Simulation summary

DFT-LDA run on TiZrGe2 (P-6m2, hexagonal), P-6m2 symmetry prior to optimization finished: calculated band gap Eg = 0.00 eV
r2SCAN meta-GGA run on δ-TiH2 (Fm-3m, cubic) finished: DOS within ~0.2 eV of EF = 0.559 states/eV per atom, Fermi velocity averaged over the Fermi surface = 1.962 10⁵ m/s, direction-averaged ωp = 2.900 eV, ρ × λ (directional average) = 11.10 10⁻¹⁶ Ω m²
PET-OMat-S (machine-learned potential) run on beta-tin Si finished: volume per atom = 15.3 Å³ per atom [measured: Si (Fd-3m): volume = 20.02 Å³/atom (298 K, diffraction)]
GGA-PBE run on CoFe4 (Fmmm, orthorhombic), under uniaxial strain of -2% in the [010] direction finished: magnetic moment = 2.27 μB per atom